prereaction complex for gas-phase formation of Mo(C2H5)Br4I from MoBr4 and CH3CH2I by oxidative addition (OA), triplet by r2SCAN-D4//ωB97X-D3(BJ) (remark: not checked against measurements) -> 298 K enthalpy referenced to the isolated reactants -23.7 kJ mol⁻¹
amorphous In-Zn oxide (In:Zn = 1:2), interstitial H (charge 0; as H on metal; nearest metals Zn at 1.7 Å, In at 2.1 Å, In at 2.5 Å, Zn at 2.9 Å and Zn at 3.0 Å) by HSE06 (remark: not checked against measurements; a learned potential made the glass; the structure isn't a minimum in HSE06) -> energy relative to the mean of the two neighbouring charge states, positive if this form is never stable, counting only the hydride at -1 2.25 eV
clean Ir(111) surface, band of the bend of IrH bonded to 9 Ir and Si (mixed with the Si-Cl stretch of Cl bonded to Ir and Si; the lower in wavenumber of 2 such; one mode per cell) at the reacting site before the step SiH2Cl* → SiH2* + Cl* (earlier: SiH2Cl2 dissociates at its bond to Cl), 1.0 nm² cell by PBEsol (remark: not checked against measurements; one H had left the Si atom beforehand, which the equation doesn't show) -> IR intensity per cell with the field normal to the surface 0.2 km/mol
F at the symmetric (20-21)[1-210] tilt GB in Ru (hcp), substituting for Ru, 1.39 solute atoms per nm² by r2SCAN + Landauer transport (remark: this method missed its lab check on pure metals' clean boundaries; may not be converged) -> added area-specific resistance vs. the undoped boundary 0.073 fΩ m², RA product 0.539 fΩ m², ⟨R⟩, average electron reflection probability 44.7 %, conductance per area from the Landauer formula 0.8300 ×10¹⁵ S/m²
clean AlN(10-10), band of the rock of CH3 bonded to N (mixed with the antisymmetric N-C stretch of CH3 bonded to N; the lower in wavenumber of 2 such; 12 modes per cell) at the reacting site after the step Hf(NMe2)4 → Hf(NMe2)3* + NMe2*, 0.9 nm² cell by r2SCAN+rVV10 (remark: the product may have lower forms) -> intensity-weighted band center in the harmonic approximation 1119 cm^-1, ν̃_harm with H replaced by ²H 955 cm^-1
adsorbed 6-atom W cluster on the clean hexagonal La2O3 (0001) facet by r2SCAN+rVV10 (remark: this method missed its lab check; reactions weren't searched for, so a lower one may exist) -> energy of a surface-bond-breaking form relative to the ground-state intact form -0.08 eV
reaction CH* → C* + H* on Al-terminated Al3Ti(110) precovered with 10.7 C per nm², 1.4 nm² cell by harmonic transition-state theory on rev-vdW-DF2 (remark: this method missed its lab check on clean surfaces' barriers; the surface itself rearranges; the layer rearranges into a lower form than its reference; an adsorbed state may be short-lived; the layer has a lower arrangement that the search missed; counts from the reactant's rearranged layer; may include a further rebuilding of the surface) -> log10(kf/s⁻¹) at 200 °C -0.3, log10(kf/s⁻¹) at 300 °C 2.0, log10(kf/s⁻¹) at 400 °C 3.7
enol of pentane-2,4-dione adsorbed on the clean (100) face of TiC, coverage 0.82 per nm², intact by r2SCAN+rVV10 (remark: this method missed its lab check; a bond of the surface opens) -> energy of adsorption, negative when adsorption is favorable -1.15 eV
4.9 nm⁻² single-silanol α-cristobalite SiO2(101) modified by 0.6 nm⁻² HF, recoil ejection of SiF from the surface, kick along the outward normal to the group SiF as a whole, which has 3 Si-O bonds to the surface and whose Si lies 3.13 Å below the highest atom, 1.63 nm² cell at 0 K by r2SCAN -> mean silicon-oxygen bond length to the surface before the kick 1.60 Å, length of the group's internal Si-F bond before the kick 1.60 Å, net Bader (AIM) charge on the group in the pre-recoil state 2.40 e, q_Bader of the kicked Si (before the kick) 3.25 e, mean partial charge from Bader analysis on the oxygen attached to it before momentum transfer -1.62 e
alpha-aluminum(III) oxide (R-3c, #167), Au at the Al position, net spin 1 μB at charge -1 and 0 μB at charge -2 by HSE06 -> E(-1/-2) - E_VBM 4.11 eV, E_CBM - E(-1/-2) 4.00 eV
bcc Mo Σ9 (114)[1-10] symmetric tilt grain boundary, Cl diffusion by r2SCAN (remark: this method missed its lab check) -> diffusion activation energy along [1-10], including any defect formation 1.31 eV, diffusion activation energy along [22-1], including any defect formation 3.14 eV, minimum activation energy over directions, referenced to bulk diffusion -1.76 eV, activation energy of the triple product sδD_gb minus that of bulk diffusion (easiest direction) -4.35 eV
F migration toward the interior of θ-CuAl2 at its Al-terminated (001) surface, the most weakly bound atom of an adsorbed layer of 9.6 F atoms/nm² (7 per cell), with the others left on the surface, from its most stable site on the surface to that up to 2.15 Å deep by rev-vdW-DF2 + harmonic transition-state theory (remark: not checked against measurements; the layer reconstructs the surface, and other reconstructions may be lower; a whole plane shifted sideways, so it may depend on the slab's size; the saddle leads to a state with a displaced host atom) -> common logarithm of the first-order rate constant (s⁻¹) at 200 °C -2.0, common logarithm of the first-order rate constant (s⁻¹) at 300 °C 0.6, common logarithm of the first-order rate constant (s⁻¹) at 400 °C 2.4
amorphous InGaO_x (In/Ga = 1/5), O atom (neighbours Ga at 1.83 Å (which has 4 O), Ga at 1.85 Å (3 O), Ga at 2.02 Å (5 O); 3.01 Å from the defect) at an O vacancy (charge +1; the missing O was bonded to 3 Ga; nearest metals Ga at 1.9 Å, Ga at 2.0 Å, Ga at 2.4 Å, Ga at 2.9 Å and In at 3.7 Å) by HSE06 on r2SCAN geometries (remark: a learned potential made the glass; this form is never the stable one in HSE06) -> spin-up minus spin-down s-electron count in the atomic PAW sphere 0.004 electrons, atomic p spin population (PAW sphere) 0.042 electrons
adsorbate-free AlAs(110), reaction H2S(g) → SH* + H* (dissociative adsorption; SH goes to the Al atom and H to the As atom) at two bonded surface atoms (bare Al and bare As), 1.36 nm² cell by transition-state theory on rev-vdW-DF2//r2SCAN+rVV10 (remark: r2SCAN+rVV10 missed its lab check on barriers) -> log10(r/s⁻¹) per free site from the gas at 1 Torr and 400 °C 3.5, log10(r/s⁻¹) per free site from the gas at 1 Torr and 550 °C 3.4, log10(r/s⁻¹) per free site from the gas at 1 Torr and 700 °C 3.3, log10 of the rate constant (s⁻¹) for reaction from the adsorbed state at 400 °C 7.3, log10 of the rate constant (s⁻¹) for reaction from the adsorbed state at 550 °C 8.4, log10 of the rate constant (s⁻¹) for reaction from the adsorbed state at 700 °C 9.2
Si dangling bond (backed by two Si and one O) with added SH near the interface of SiO2 on Si0.75Ge0.25(001) strained to Si, 0.8 Å into the Si0.75Ge0.25 from interface 2 by HISS (remark: one site in one model; the site was built around H, so may be tight; a lower structure may be missing; not checked against measurements) -> passivation reaction energy (negative if exothermic) exchanging atoms with orthorhombic S8 and H2 molecules (Fermi level at mid-gap of Si0.75Ge0.25) -0.16 eV, ΔE_pass for H2S → 1/2 H2 passivation (exothermic < 0), EF at midgap of Si0.75Ge0.25 0.33 eV
interstitial hydrogen in amorphous aluminum tin zinc oxide (Al:Sn:Zn = 1:2:4), mean over sites by DD-PBE0 (remark: a learned potential made the glass; not checked against measurements; in r2SCAN it would probably ionise first at some sites) -> min. hopping barrier (single hop), H moving among metals, charge state -1 0.74 eV
zirconium disilicide (Cmcm, #63), isolated 0.73 nm thick (001) slab, 4 atomic layers, 300 K, current along [100] by RPBE on rescaled r2SCAN geometries (remark: not checked against measurements) -> Sharvin conductance per width GSh/W at a Fermi-level offset of -0.2 eV 4.61 G₀/nm, Sharvin conductance per width GSh/W at a Fermi-level offset of -0.1 eV 4.53 G₀/nm, Sharvin conductance per width GSh/W at a Fermi-level offset of +0.1 eV 3.68 G₀/nm, Sharvin conductance per width GSh/W at a Fermi-level offset of +0.2 eV 3.66 G₀/nm
hydroxylated anatase TiO2(001), with 4.7 terminal OH per nm², surface Ti atom (bonded to 5 O, and to O of the adsorbate; 1.5 Å below the adsorbate-free surface's top heavy atom) beside adsorbed atomic O, coverage 0.78 per nm² by r2SCAN on r2SCAN+rVV10 geometries (remark: the real surface's full reconstruction is left out; a bond of the surface opens) -> initial-state Bader charge of Ti (no core hole) 2.27 e, Bader charge on core-ionised Ti, counting the hole's positive charge 2.06 e
surface Al(CH3)3 splitting into Al(CH3)2 and CH3, all adsorbed, on Al/Ir-terminated IrAl(110) precovered with 2.9 CH2CHCH2 per nm², 1.02 nm² cell by harmonic transition-state theory on RPBE//rev-vdW-DF2 (remark: a bond is so stretched that an adsorbate may be little more than its pieces; an adsorbed state may be short-lived; it may split as it lands; no saddle, as the path falls straight to the products) -> log10(kf/s⁻¹) at 200 °C 11.7, log10(kf/s⁻¹) at 300 °C 11.9, log10(kf/s⁻¹) at 400 °C 12.0
an extra Ir atom in borophosphosilicate glass with three B and two P to 14 Si, charge +1, Fermi level at mid-gap, mean over cells' lowest sites by r2SCAN (remark: not checked against measurements; the glass is a bond-switching model) -> solution energy referenced to bulk Ir 5.17 eV, solution energy relative to a free Ir atom -1.93 eV
the gas-phase protolysis Zr(NH2)Cl3 + NH3 → Zr(NH2)2Cl2 + HCl by transition-state theory with Eckart tunneling on ωB97M-V//ωB97X-D3(BJ) (remark: this method missed its lab check on rates; a lower saddle may exist) -> log10(k∞/k_coll) at 100 °C -15.8, log10(k∞/k_coll) at 200 °C -13.5, log10(k∞/k_coll) at 300 °C -11.9, log10(k∞/k_coll) at 400 °C -10.7
β-Si3N4(0001) with 6.0 OH and 6.0 NH per nm², band of the Si-O stretch of OH bonded to Si (mixed with the antisymmetric Si-N stretch of NH bonded to two Si; one mode per cell) at the reacting site after the step O-H* + HfCl4 → O-HfCl3* + HCl, 1.5 nm² cell by PBEsol (remark: not checked against measurements; the product may have lower forms) -> IR intensity per cell with the field normal to the surface 15 km/mol
loss of one H atom from adsorbed Hf(NH)F2 to the Hf/N-terminated HfN(100) surface, leaving HfNF2* and H* by rev-vdW-DF2 (remark: this method puts whole depositions too far uphill) -> ΔEr (each adsorbed species calculated separately) 0.15 eV
wet-etch step in which H3PO4 in water breaks the Si-O bond of the SiO2 cluster model Si(OH)2F-OSiH3, 4 further explicit waters, etchant at 1 mol/L, an alternative to the lowest path found, associative path by ωB97M-V/SMD//B3LYP-D4 (remark: this method missed its lab check) -> largest free energy barrier at 25 °C measured from the reactants or any preceding minimum 66.2 kJ mol⁻¹
Lu7Pd2Te2 (Imm2, #44), axes a < c < b by r2SCAN -> unit cell dimension a 3.887 Å, unit-cell parameter b 15.201 Å, c lattice constant 9.473 Å; vs measured: a = 3.884, b = 15.19, c = 9.448 Å (diffraction, on the paper's own axes)
rutile tin(IV) oxide (P42/mnm, #136), Ru at the Sn position, charge +1, spin 3/2, about D2h symmetry, nucleus: Ru with 6 O at 1.95 to 1.98 Å, part of the defect and with the most spin by r2SCAN on HSE06 geometries (remark: not checked against measurements) -> ¹⁰¹Ru NQCC (eQV_zz/h) 44.9 MHz
interstitial H in amorphous In-Mg oxide (In:Mg = 5:1), mean over 3 sites with 3 In around the site, Fermi level at the conduction band minimum, against ½H2 by HSE06 (remark: a learned potential made the glass; not checked against measurements) -> formation energy of the defect with charge -1 (non-hydride configurations excluded at charge -1) 1.31 eV
freestanding (001)-oriented tetragonal ZrO2 (P42/nmc) thin film with a thickness of 4 cation layers, indexed on a 3.6 × 3.6 × 5.2 Å cell, with 2 H2O taken up on each face per 26 Å² cell by one-shot HSE06 on r2SCAN+rVV10 orbitals and geometries (remark: the same calculation in r2SCAN+rVV10 missed its lab check; it may have no barrier to the lower form; only metastable) -> γ_surf (mean of both faces, relative to the crystal and free H2O at 0 K) 0.18 J/m2, binding energy per adsorbed H2O relative to the pristine film (negative for favorable binding) -0.867 eV
low-density amorphous structure of InGaZnO4 at 4.75 grams per cubic centimetre, O atom (bonded to 1 Ga and 2 Zn; 3.98 Å from the defect) at interstitial H (charge -1; as a hydroxyl; nearest metals In at 2.5 Å, Zn at 2.7 Å, Zn at 2.7 Å, In at 3.6 Å and Ga at 3.6 Å) by HSE06 on r2SCAN geometries (remark: such values missed their lab check; a learned potential made the glass; metals trap two of the electrons, and in HSE06 such forms are almost never as stable as charge +1) -> ¹⁷O QCC (C_Q) 4.76 MHz
clean (110)-oriented InAs surface, reaction P2(g) → P2* (adsorption of a growth species), 1.57 nm² cell by rev-vdW-DF2//r2SCAN+rVV10 (remark: not checked against measurements) -> adsorption energy E(surface + adsorbate) − E(surface) − E(free adsorbate) -0.81 eV
loss of one I atom from adsorbed SiClI3 to the Co/Si-terminated CoSi2(110) surface, leaving SiClI2* and I* by rev-vdW-DF2 -> d(Si–I) at the transition state for the bond being cleaved 2.74 Å, modulus of the imaginary harmonic frequency of the transition structure on a rigid slab 58 cm^-1, net Bader charge of the adsorbate at the transition state -0.19 e, ZPE difference between transition state and initial state -0.02 eV
Ti(CH3)Cl3* + H* → TiCl3* + CH4* over Si/Ti-terminated C54-TiSi2(131), axes labelled so that a < b < c by harmonic transition-state theory on RPBE//rev-vdW-DF2 -> base-10 logarithm of the per-site forward rate constant in s⁻¹ at 200 °C and unit coverages 6.5, base-10 logarithm of the per-site forward rate constant in s⁻¹ at 300 °C and unit coverages 7.7, base-10 logarithm of the per-site forward rate constant in s⁻¹ at 400 °C and unit coverages 8.5, log10 of the site-normalized backward rate constant in s⁻¹ at unit coverages, 300 °C -7.4